| compound | symmetry | case | theory | remark | highest phonon wavenumber at q = 0 (without LO–TO splitting) [1/cm] | experiment |
|---|---|---|---|---|---|---|
| La2Ag3Al | Fmmm | - | PET-OMat-S (machine-learned potential) | without LO-TO splitting | 244 | - |
| CrRh2 | I4/mmm | - | HSE | without LO-TO splitting | 301 | - |
| WMoCo6 | P-6m2 | - | MACE-MPA-0 (machine-learned potential) | without LO-TO splitting | 251 | - |
| InGa2Al3N6 | P3m1 | -1.5% biaxial strain in the (0001) plane | GGA-PBEsol | without LO-TO splitting | 840 | - |
| Y8Te3 | R-3m | - | SevenNet-0 (machine-learned potential) | without LO-TO splitting | 177 | - |
| SrHgAs | P-6m2 | - | GGA-PBEsol | without LO-TO splitting | 157 | - |
| BaPbBr | R-3m | - | SevenNet-0+D3(BJ) (machine-learned potential) | without LO-TO splitting | 118 | - |
| Y3ScBi4O12 | Pm | - | GGA-PBEsol | without LO-TO splitting | 593 | - |
| GaAlSe3 | Cmc21 | - | PET-OMat-S+D3(BJ) (machine-learned potential) | without LO-TO splitting | 338 | - |
| C12H12S4 | P21/c | at 2 GPa | r2SCAN+D3(BJ) | without LO-TO splitting | 3131 | - |
| Fe5Co2Pt | R3m | - | EAM (force field) | without LO-TO splitting | 293 | - |
| Ag4SO5 | I4/m | - | PET-OMAD-S (machine-learned potential) | without LO-TO splitting | 690 | - |
| Pt2Zr2O | P4/mmm | - | SevenNet-0 (machine-learned potential) | without LO-TO splitting | 503 | - |
| ScTiNO2 | Imma | - | GGA-PBEsol | without LO-TO splitting | 786 | - |
| SrV10O15 | Cmce | +3% uniaxial strain along [010], other dimensions held | GGA-PBEsol | without LO-TO splitting | 708 | - |
| Hg4SnS5 | R-3m | - | MACE-MPA-0 (machine-learned potential) | without LO-TO splitting | 204 | - |
| Ti2Co3Al2 | R3m | - | EAM (force field) | doubtful: it relaxed to a cell whose proportions differ from the given one's by over 8%; without LO-TO splitting | 306 | - |
| La4Au3Pb | Pmm2 | - | GGA-PBEsol | without LO-TO splitting | 137 | - |
| Na8Ba2Bi3Sb | Pm | - | PET-MAD-S 1.6 (machine-learned potential) | without LO-TO splitting | 194 | - |
| SiGe2P4 | P21/m | - | PET-OMat-S (machine-learned potential) | without LO-TO splitting | 471 | - |
| Sr3TiGeO7 | I4mm | - | rigid-ion Morse (force field) | without LO-TO splitting | 716 | - |
| ZrNbCr2Ge2 | P4mm | - | PET-OMat-S (machine-learned potential) | without LO-TO splitting | 298 | - |
| ZrGeO4 | R-3m | - | MACE-MPA-0 (machine-learned potential) | without LO-TO splitting | 557 | ZrGeO4 (I41/a): highest zone-centre phonon = 802 cm⁻¹ (powder, Raman spectroscopy) |
| InF3 | R-3c | -1.5% biaxial strain in the (0001) plane | GGA-PBEsol | without LO-TO splitting | 579 | - |